Calculated properties

When Hf₅Ta₂ (C2/m) is calculated with DFT (PBEsol), the volume is 20 Å³/atom. We ran MEAM (force field) on AlCo₆ (R3̄) (at p = 1.5 GPa) and found that its volume is 12 Å³/atom. We ran r2SCAN+D3(BJ) on ZnTe (P3̄m1) and found that its volume is 28 Å³/atom. Experimentally, ZnTe (F-43m) has a volume of 28.08 Å³/atom (diffraction). We ran r2SCAN+D3(BJ) on W₂S₃Se (R3m) (20% unlike-species pairs, R3m ordering) and found that its volume is 19 Å³/atom. We ran HSE06 hybrid DFT on C54 TiGe2 (Fddd) (+0.5% biaxial strain in the (010) plane) and found that its volume is 16 Å³/atom. In the lab, unstrained TiGe2 (Fddd) shows a volume of 15.97 Å³/atom (diffraction). When CrHf₄C₂N₃ (I4mm) is calculated with HSE06 hybrid DFT (remark: not the ground state; doubtful), the volume is 12 Å³/atom. When BSe (Fmm2) is calculated with r2SCAN+rVV10, the volume is 17 Å³/atom. When Bi₂Cu₂O₇ (C2/m) is calculated with SevenNet-0 (machine-learned potential) (remark: doubtful: it relaxed to a cell whose proportions differ from the given one's by over 8%), the volume is 16 Å³/atom. We ran r2SCAN+SOC on ZnPo (F-43m) and found that its volume is 32 Å³/atom. Measurements on it find a volume of 31.39 Å³/atom (diffraction). We ran revTPSS on Cu3Au-type Pt₃Mn and found that its volume is 15 Å³/atom. In the lab, Pt3Mn (Pm-3m) shows a volume of 14.83 Å³/atom (diffraction). When AlRu₃Ni₄ (Pmmm) (-1.5% (001) biaxial strain) is calculated with PET-OMAD-S (machine-learned potential), the volume is 12 Å³/atom. We ran r2SCAN meta-GGA on ZrVCrN₃ (P3m1) (-0.75% (0001) biaxial strain) (remark: doubtful) and found that its volume is 10 Å³/atom. We ran r2SCAN meta-GGA on WO3 (Pm-3m) (at 20 GPa) and found that its volume is 13 Å³/atom. Experiment gives WO3 (P21/c) at ambient pressure a volume of 13.24 Å³/atom (diffraction). When C₂N₄O₄S₃ (C2/c) is calculated with r2SCAN+D3(BJ), the volume is 15 Å³/atom. As measured, C2N4O4S3 (C2/c) has a volume of 15.61 Å³/atom (293 K, diffraction). We ran r2SCAN meta-GGA on Zn₃CdS₃Te (R3m) and found that its volume is 23 Å³/atom. When Pt₈Rh (I4/mmm) is calculated with MACE-MPA-0 (machine-learned potential), the volume is 16 Å³/atom. We ran AM05 on RhRb₃H₆ (Fm3̄m) and found that its volume is 17 Å³/atom. We ran r2SCAN meta-GGA on Cu3Co4Ni5 (Pmm2) (at 20 GPa) and found that its volume is 10 Å³/atom. We ran AM05 on CuPd₆ (R3̄) and found that its volume is 14 Å³/atom. We ran rVV10 on CH6F6N3Sb (R-3m) and found that its volume is 10 Å³/atom. When ReUB₃ (P6₃/mmc) (+1.6% axial strain in the [112̄0] direction) is calculated with rMS-RPBEl, the volume is 11 Å³/atom. Experimentally, unstrained ReUB3 (P63/mmc) has a volume of 11.40 Å³/atom (diffraction). We ran DFT (PBEsol) on Zn₄Pb₃Te₇ (Cm) and found that its volume is 34 Å³/atom. When C3H6Cl6Si3 (P-1) (at 0.5 GPa) is calculated with r2SCAN+D3(BJ)-ATM, the volume is 16 Å³/atom. Measurements on C3H6Cl6Si3 (P-1) at ambient pressure find a volume of 17.37 Å³/atom (293 K, diffraction). When CaBeO₂ (I4̄2d) (+1% (001) biaxial strain) is calculated with vdW-DF3-opt1, the volume is 10 Å³/atom.